How well do first-principles methods describe KZn4SbO7 (P63mc)?

Volume. Calculations give 12.6 Å³/atom with the RPA on the volume (on PBEsol's orbitals) and 12.48 Å³/atom with DFT (r2SCAN). In the lab it is 12.50 Å³/atom (293 K, diffraction).